InGaAlN3 (Cm)
functional: DFT (r2SCAN)
Hill-averaged shear modulus GH: 94.65 GPa
Hill Young's modulus EH: 241.5 GPa
ν (Hill average): 0.276
estimated Vickers hardness (empirical correlation): 14.29 GPa
longitudinal sound velocity vl (polycrystalline): 7.313 km/s

Ni8In2Se (P4/mmm)
functional: PET-OMat-S (machine-learned potential)
Hill-averaged shear modulus GH: 53.13 GPa
Hill Young's modulus EH: 142.4 GPa
elastic stiffness constant C11: 196.5 GPa
elastic stiffness constant C12: 123.0 GPa
elastic stiffness constant C13: 126.1 GPa
elastic stiffness constant C33: 191.7 GPa

Sn2GeS3 (P-3m1)
functional: AM05
Hill-averaged shear modulus GH: 37.44 GPa
Hill Young's modulus EH: 93.42 GPa
elastic stiffness constant C11: 108.5 GPa
elastic stiffness constant C12: 28.00 GPa
elastic stiffness constant C13: 47.19 GPa
elastic stiffness constant C33: 93.66 GPa

Zr2VIr3Si3 (Amm2)
functional: PET-OMat-S (machine-learned potential)
Hill-averaged shear modulus GH: 94.28 GPa
Hill Young's modulus EH: 244.2 GPa

TiSiC2 (R3m)
functional: SevenNet-l3i5 (machine-learned potential)
Hill-averaged shear modulus GH: 60.62 GPa
Hill Young's modulus EH: 161.3 GPa
elastic stiffness constant C11: 281.9 GPa
elastic stiffness constant C12: 102.9 GPa
elastic stiffness constant C13: 94.85 GPa
elastic stiffness constant C33: 280.4 GPa

VSnS4 (P-3m1)
functional: vdW-DF
Hill-averaged shear modulus GH: 14.73 GPa
Hill Young's modulus EH: 37.42 GPa
elastic stiffness constant C11: 96.36 GPa
elastic stiffness constant C12: 30.52 GPa
elastic stiffness constant C13: 11.12 GPa
elastic stiffness constant C33: 20.26 GPa

WZ indium(III) arsenide
functional: RPBE
remark: doubtful
Hill-averaged shear modulus GH: 23.66 GPa
Hill Young's modulus EH: 60.31 GPa
elastic stiffness constant C11: 78.73 GPa
elastic stiffness constant C12: 32.59 GPa
elastic stiffness constant C13: 21.74 GPa
elastic stiffness constant C33: 91.99 GPa
measured: InAs (F-43m): shear modulus 28 GPa, Young's modulus 74 GPa

NaLi5P2 (P3m1)
functional: DFT (PBEsol)
Hill-averaged shear modulus GH: 27.23 GPa
Hill Young's modulus EH: 65.46 GPa
elastic stiffness constant C11: 86.36 GPa
elastic stiffness constant C12: 20.17 GPa
elastic stiffness constant C13: 14.37 GPa

LaCr2B6 (Immm)
functional: SevenNet-l3i5 (machine-learned potential)
Hill-averaged shear modulus GH: 134.1 GPa
Hill Young's modulus EH: 334.9 GPa
ν (Hill average): 0.249
longitudinal sound velocity vl (polycrystalline): 8.224 km/s
polycrystalline transverse sound velocity: 4.755 km/s
Debye temperature from elastic constants: 740.0 K

Ba2HfTiO6 (Fm-3m)
functional: SevenNet-l3i5 (machine-learned potential)
Hill-averaged shear modulus GH: 95.25 GPa
Hill Young's modulus EH: 238.3 GPa
elastic stiffness constant C11: 282.6 GPa
elastic stiffness constant C12: 98.10 GPa
elastic stiffness constant C44: 97.31 GPa
ν (Hill average): 0.251

Cd3S2Te (P3m1)
functional: DFT (PBEsol)
Hill-averaged shear modulus GH: 15.12 GPa
Hill Young's modulus EH: 41.36 GPa
elastic stiffness constant C11: 77.10 GPa
elastic stiffness constant C12: 41.66 GPa
elastic stiffness constant C13: 37.01 GPa
elastic stiffness constant C33: 85.19 GPa

Cu2InGaO4 (P-3m1)
functional: PBEsol+U
Hill-averaged shear modulus GH: 34.76 GPa
Hill Young's modulus EH: 96.29 GPa
elastic stiffness constant C11: 185.5 GPa
elastic stiffness constant C12: 84.83 GPa
elastic stiffness constant C13: 102.1 GPa

wurtzite indium(III) nitride
functional: PET-MAD-S 1.6+D3(BJ) (machine-learned potential)
Hill-averaged shear modulus GH: 54.16 GPa
Hill Young's modulus EH: 144.2 GPa
elastic stiffness constant C11: 223.6 GPa
elastic stiffness constant C12: 115.7 GPa
elastic stiffness constant C13: 95.14 GPa
elastic stiffness constant C33: 226.4 GPa
measured: C12 104 GPa (wurtzite, 300 K); InN (P63mc): C11 225 GPa (film, grazing-incidence inelastic x-ray scattering), C13 108 GPa (film, grazing-incidence inelastic x-ray scattering), C33 265 GPa (film, grazing-incidence inelastic x-ray scattering)

AlN (aluminum nitride) (P63/mmc)
functional: MEAM (force field)
Hill-averaged shear modulus GH: 145.8 GPa
Hill Young's modulus EH: 363.9 GPa
ΔE relative to the WZ phase: 222.7 meV atom⁻¹
measured: AlN (P63mc): shear modulus 131 GPa (ceramic, average over several tests, plate impact tests); AlN (hexagonal, P63mc): Young's modulus 308 GPa (ceramic)

Al2SbAs (P-4m2)
functional: PET-OMat-S (machine-learned potential)
Hill-averaged shear modulus GH: 33.02 GPa
Hill Young's modulus EH: 83.13 GPa
elastic stiffness constant C11: 107.9 GPa
elastic stiffness constant C12: 22.22 GPa
elastic stiffness constant C13: 42.20 GPa
elastic stiffness constant C33: 88.14 GPa

TaIrV (Pnma)
functional: PET-OMat-S (machine-learned potential)
Hill-averaged shear modulus GH: 58.59 GPa
Hill Young's modulus EH: 161.5 GPa

wurtzite BP (P63mc)
functional: GFN1-xTB (tight binding)
Hill-averaged shear modulus GH: 137.1 GPa
Hill Young's modulus EH: 321.0 GPa
elastic stiffness constant C11: 360.9 GPa
elastic stiffness constant C12: 76.57 GPa
elastic stiffness constant C13: 43.21 GPa
elastic stiffness constant C33: 417.7 GPa
measured: BP (F-43m): shear modulus 136 GPa, Young's modulus 324 GPa

Zn2GeSiN4 (Pc)
functional: PET-OMat-S (machine-learned potential)
Hill-averaged shear modulus GH: 104.2 GPa
Hill Young's modulus EH: 260.7 GPa
ν (Hill average): 0.251
longitudinal sound velocity vl (polycrystalline): 7.649 km/s
polycrystalline transverse sound velocity: 4.410 km/s
Debye temperature from elastic constants: 652.8 K

cubic silver(I) oxide (Pn-3m)
functional: DFT (PBE)
Hill-averaged shear modulus GH: 1.69 GPa
Hill Young's modulus EH: 5.04 GPa
elastic stiffness constant C11: 73.53 GPa
elastic stiffness constant C12: 68.82 GPa
elastic stiffness constant C44: 1.36 GPa
ν (Hill average): 0.488

diamond-cubic Ge (Fd-3m), at 1.5 GPa
functional: GFN1-xTB (tight binding)
Hill-averaged shear modulus GH: 35.29 GPa
Hill Young's modulus EH: 91.96 GPa
elastic stiffness constant C11: 114.0 GPa
elastic stiffness constant C12: 59.57 GPa
elastic stiffness constant C44: 41.99 GPa
ν (Hill average): 0.303
measured: Ge (Fd-3m): C44 67.1 GPa (at room temperature, by ultrasonic waves, on a single crystal); Ge (Fd-3m) at ambient pressure: shear modulus 54.8 GPa, C12 49.23 GPa, Poisson's ratio 0.207 (isotropic average of measured elastic constants); Ge (diamond, Fd-3m) at ambient pressure: Young's modulus 137.1 GPa (single crystal, in the (111) plane), C11 124 GPa (298 K, ultrasound)

Li12TeMoN8 (P-4m2)
functional: PET-OMat-S (machine-learned potential)
Hill-averaged shear modulus GH: 68.45 GPa
Hill Young's modulus EH: 158.9 GPa
elastic stiffness constant C11: 175.4 GPa
elastic stiffness constant C12: 39.87 GPa
elastic stiffness constant C13: 31.56 GPa
elastic stiffness constant C33: 149.6 GPa

rock-salt lead(II) sulfide
functional: DFT (PBE)
Hill-averaged shear modulus GH: 30.36 GPa
Hill Young's modulus EH: 76.50 GPa
elastic stiffness constant C11: 125.9 GPa
elastic stiffness constant C12: 16.77 GPa
elastic stiffness constant C44: 20.06 GPa
measured: shear modulus 33 GPa (cubic, polycrystal, 293 K, isotropic average from single-crystal data), Young's modulus 83.3 GPa (galena), C11 127 GPa (galena, single crystal, 298 K), C12 29.8 GPa (galena, single crystal, 298 K), C44 25 GPa (galena, single crystal, 298 K)

L12 Ni3Au
functional: MACE-MPA-0 (machine-learned potential)
Hill-averaged shear modulus GH: 75.77 GPa
Hill Young's modulus EH: 198.4 GPa
elastic stiffness constant C11: 234.2 GPa
elastic stiffness constant C12: 142.8 GPa
elastic stiffness constant C44: 106.3 GPa
ν (Hill average): 0.309

NiCd4 (Im-3m)
functional: PET-OMat-S (machine-learned potential)
Hill-averaged shear modulus GH: 26.43 GPa
Hill Young's modulus EH: 67.98 GPa
elastic stiffness constant C11: 89.40 GPa
elastic stiffness constant C12: 34.65 GPa
elastic stiffness constant C44: 25.82 GPa
ν (Hill average): 0.286